DFT results

compound; symmetry; case; functional; remark; result; experiment
hexagonal iridium boride (Ir₂B₃); No. 194; -; PBEsol; without LO-TO splitting; highest Γ-point phonon frequency 677 cm-1; -
Cu3AsS4; P-43m; +2.4% biaxial strain in the (001) plane, other dimensions held; HSE06; without LO-TO splitting; highest Γ-point phonon frequency 337 cm-1; -
Cd3Hg2Zn2S7; R3m; -; PET-OMat-S (machine-learned potential); -; atomic volume 24.6 Å^3/atom; -
LiRbK2OI2; I4mm; -; rSCAN; doubtful; directionally averaged hole effective mass (harmonic mean) 1.796 m_e; -
tetragonal intermetallic Rh₅Ru; No. 123; -; LDA; -; average DOS within approximately ±0.2 eV of the Fermi level 1.194 states/eV per atom; -
tetragonal ordered GaAs₀.₈Sb₀.₂; No. 119; -; PET-OMAD-S (machine-learned potential); -; atomic volume 23.8 Å^3/atom; -
4H-SiC; -; (101̄0) in-plane biaxial strain of +3%; PBEsol on HSE06 bands+SOC; -; "mean mobility of electrons over crystal directions at room temperature 1174 cm2/V·s; mean mobility of electrons parallel to the strained plane at room temperature 1456 cm2/V·s; cross-plane electron mobility (normal to the strained plane, 300 K) 609.2 cm2/V·s; μ_h (300 K, directional average) 405.9 cm2/V·s; ⟨μ_h⟩ in the strained plane (300 K) 198.8 cm2/V·s; hole mobility perpendicular to the strained plane at room temperature 820.3 cm2/V·s"; "unstrained SiC (4-layer polytype, P63mc): electron mobility 900 cm²/(V s) (300 K, handbook's upper value for pure samples); unstrained SiC (4H, P63mc): hole mobility 120 cm²/(V s) (300 K)"
orthorhombic titanium zinc germanide (Ti₂ZnGe₃); No. 38; (100) in-plane biaxial strain of -2%; PBEsol; -; atomic volume 14.9 Å^3/atom; -
tetragonal hafnium palladium nickel germanide (HfPdNi₂Ge₂); No. 99; (001) in-plane biaxial strain of +2%; HSE06; -; average DOS within approximately ±0.2 eV of the Fermi level 0.624 states/eV per atom; -
rhombohedral yttrium scandium aluminum oxide (Y₂ScAlO₆); No. 148; -; PET-OMat-S (machine-learned potential); -; atomic volume 11.7 Å^3/atom; -
triclinic ordered Al₀.₅In₀.₅P₀.₅As₀.₂₅Sb₀.₂₅; No. 1; -; PET-OMat-S (machine-learned potential); -; "aggregate compressional wave velocity V_P 4.853 km s⁻¹; shear sound speed (polycrystalline) 2.729 km s⁻¹; elastic Debye temperature θ_D 304.2 K"; -
monoclinic Ag₄HClBr₂; No. 10; -; SOGGA; -; ΔE_f -0.23 eV atom⁻¹; -
orthorhombic RhGeO₄; No. 65; +2% strain along [010], no Poisson relaxation; HSE06; -; "average DOS within approximately ±0.2 eV of the Fermi level 0.332 states/eV per atom; total energy per atom referenced to zero strain 6.858 meV/atom; σ_uniaxial (tensile > 0) 10.93 GPa"; -
ScHfCu4; P4/mmm; on the lattice of ScHfAu4; HSE06; -; average DOS within approximately ±0.2 eV of the Fermi level 0.362 states/eV per atom; -
Sn2Ge3C; P3m1; -; HSE06; -; "average DOS within approximately ±0.2 eV of the Fermi level 0.090 states/eV per atom; modulus of rigidity (Hill average) 45.70 GPa; polycrystalline Young's modulus (Hill) 113.8 GPa; elastic constant C11 133.8 GPa; elastic constant C12 45.80 GPa; elastic constant C13 33.79 GPa"; -
rhombohedral lutetium gallium aluminum sulfide (LuGaAl₂S₆); No. 160; -; LDA; -; ΔE_f -1.29 eV atom⁻¹; -